{"formula": "CaNi2O4", "sg": "#11", "xc": "r2SCAN meta-GGA", "average volume per atom [A^3/atom]": 10.8}
{"formula": "Bi12GeO20", "sg": "I23", "xc": "HSE06 hybrid DFT", "average volume per atom [A^3/atom]": 16.1, "experiment": "volume 15.82 Å³/atom (diffraction)"}
{"formula": "TiPtSi", "sg": "#216", "xc": "HSEsol", "average volume per atom [A^3/atom]": 16.4}
{"formula": "WTe3O9", "sg": "#1", "xc": "r2SCAN+rVV10", "average volume per atom [A^3/atom]": 14.0}
{"formula": "HfTiSnO6", "sg": "#33", "xc": "r2SCAN meta-GGA", "average volume per atom [A^3/atom]": 11.4}
{"formula": "LiCaSn", "sg": "P-6m2", "xc": "r2SCAN meta-GGA", "average volume per atom [A^3/atom]": 25.0}
{"formula": "Mn3TiO8", "sg": "#2", "xc": "r2SCAN+U", "average volume per atom [A^3/atom]": 10.1}
{"formula": "ScAl2V8(BO3)11", "sg": "#155", "xc": "r2SCAN meta-GGA", "average volume per atom [A^3/atom]": 8.9}